Computed values

| Crystal | Symmetry | Case | experiment | Functional | Remark | Result |
|---|---|---|---|---|---|---|
| corundum-type In2O3 | R-3c | (0001) surface, 14.5 Å film | In2O3 (Ia-3): electron affinity 4.45 eV | GGA-PBE | - | electron affinity 5.02 eV |
| TaTiC(11-20) | P3m1 | 9.2 Å film | - | optB88-vdW | - | work function 3.60 eV |
| wurtzite GaN | P63mc | (10-10) surface, 8.3 Å film | bulk GaN (P63mc): band gap 3.4 eV (bulk) | vdW-DF2 | - | theoretical band gap 1.61 eV |
| CuPt-ordered InAlP2 | R3m | - | - | PET-OMAD-S (machine-learned potential) | - | volume 22.8 Å³/atom |
| CsCl-type KCl(1 1 0) | - | 16.3 Å film | bulk KCl (rock salt, Fm-3m): band gap 8.7 eV (mostly low-temperature values) | HSE06@PBE | - | theoretical band gap 5.48 eV |
| zabuyelite (Li<sub>2</sub>CO<sub>3</sub>) | - | - | optical gap 7.5 eV (roughly, between 7.1 and 7.6 eV by the onset's assumed shape, at 295 K, by reflection electron energy loss spectroscopy) | PBE0@PBE | - | theoretical band gap 8.04 eV |
| W2Si3Ge | Amm2 | (010) surface, 6.9 Å film | - | optB86b-vdW | - | work function 4.51 eV |
| Al<sub>2</sub>Ba<sub>3</sub>Si<sub>2</sub>(1 0 0) | Immm | 4.3 Å film | - | GGA-PBEsol | - | mean distance to the nearest neighbour 2.804 Å; distance between the film's outermost nuclei 3.162 Å; shortest distance between two atoms 2.360 Å |
| SrHfRu2Si2 | P4mm, No. 99 | neutral antisite Ru on the Hf sublattice, cell size N_atoms = 24 | - | GGA-PBEsol | - | density of states within about 0.4 eV of the Fermi level 0.650 states/eV per atom |
| Ti<sub>3</sub>HfLa<sub>4</sub>O<sub>14</sub> | R-3m | - | - | GGA-PBE | - | hole mass (harmonic mean over directions) 0.689 m_e; energy of mixing from La2Ti2O7 and La2Hf2O7 in the Fd-3m structure 2.524 meV/atom |
| Zr<sub>2</sub>CN | P-6m2 | phosphorus replacing nitrogen (P<sub>N</sub>), 1 in 8 | - | GGA-PBEsol | - | density of states within about 0.4 eV of the Fermi level 0.293 states/eV per atom |
| TiCl3 | - | sheet | - | AM05 | - | electron affinity 5.04 eV |
| NiCoSi<sub>4</sub>(1 0 0) | C2/m | 6.2 Å film | - | PET-OMat-S (machine-learned potential) | - | surface energy 1.29 J/m2 |
| boehmite (HAlO<sub>2</sub>) | Cmc2<sub>1</sub> | two-dimensional (2D) nanosheet, 3 layers | - | r2SCAN+rVV10 | - | electron affinity 0.86 eV |
| Al<sub>4</sub>YN<sub>5</sub> | Immm | - | - | GGA-PBEsol | - | formation energy -1.28 eV/atom |
| Ag | Fm-3m | - | volume 16.87 Å³/atom (diffraction) | GGA-PBE | - | volume 17.8 Å³/atom |
| M'-TaYO<sub>4</sub>(0 1 0) | P2/c | 16.3 Å film | - | HSE06@PBE | - | ionization energy 8.84 eV |
| WSiC<sub>2</sub> | P3m1 | neutral carbon antisite on the tungsten site (C<sub>W</sub>) (site 2 of 2), 32-atom cell | - | GGA-PBE | - | mean outward shift of the defect site's first shell of neighbours -0.428 Å; largest shift of a host atom 0.577 Å |
| In<sub>4</sub>SbP<sub>3</sub> | P-43m | - | - | DFT-LDA | - | density 5.204 g/cm³; mean distance to the nearest neighbour 2.576 Å; lattice constant a 5.991 Å; mean distance from P to its 4 nearest neighbours 2.555 Å; mean distance from Sb to its 4 nearest neighbours 2.719 Å |
| ε-FeSi(0 0 1) | P2<sub>1</sub>3 | 8.8 Å film | - | r²SCAN | doubtful | surface energy 2.70 J/m2 |
| AlSc<sub>3</sub>N<sub>4</sub> | R-3m | mercury replacing aluminum (Hg<sub>Al</sub>), 1 in 4 | - | GGA-PBE | - | theoretical gap between filled and empty levels 0.000 eV |
| TaNb3N4 | Imm2 | - | - | BLYP | - | density of states within about 0.2 eV of the Fermi level 0.195 states/eV per atom |
| InSc<sub>5</sub>N<sub>6</sub>(1 0 0) | C2/m | 9.5 Å film | - | GGA-PBE | doubtful: it includes the strain energy of another functional's geometry | surface energy 2.71 J/m2 |
| Sb<sub>4</sub>S<sub>3</sub>SeTe<sub>2</sub> | - | neutral vacant tellurium site (Va<sub>Te</sub>) (6-fold site) in a sheet, 20-atom cell, from the pure elements | - | GGA-PBE | doubtful: it includes the strain energy of another functional's geometry | formation energy 1.18 eV |
| InCl(0 0 1) | Cmcm | 15.8 Å film | - | GGA-PBEsol | doubtful: it includes the strain energy of another functional's geometry | surface energy 0.16 J/m2 |
| β-NiAl(1 1 0) | - | 22.5 Å film | - | PET-OMat-S (machine-learned potential) | - | surface energy 1.57 J/m2 |
| GeSb<sub>2</sub>S<sub>2</sub>Te<sub>2</sub> | - | tin replacing antimony (Sn<sub>Sb</sub>) (site 1 of 2) in a sheet, 12.5% Sn | - | DFT-LDA | - | theoretical widest gap near the Fermi level 0.220 eV; theoretical gap between filled and empty levels 0.000 eV |
| Co<sub>3</sub>Mn(1 1 0) | Pmmm | 4.0 Å film | - | vdW-DF | doubtful: the cells may differ in a second way, such as a distortion that only some of them made, so their differences needn't come from the stated change | work function 4.17 eV |
| GaCu<sub>2</sub>Sr | R-3m | - | - | PET-OMat-S (machine-learned potential) | - | formation energy -0.26 eV/atom |
| Mn2SiGe | P21 | - | - | GGA-PBE | - | formation energy -0.27 eV/atom |
| Al<sub>3</sub>Ga<sub>3</sub>P<sub>2</sub>As<sub>4</sub> | P3m1 | - | - | PBE+D3(BJ) | doubtful: it includes the strain energy of another functional's geometry | formation energy -0.39 eV/atom |
| MoWTa(0 1 0) | Fmm2 | 4.6 Å film | - | GGA-PBE | - | surface energy 2.78 J/m2 |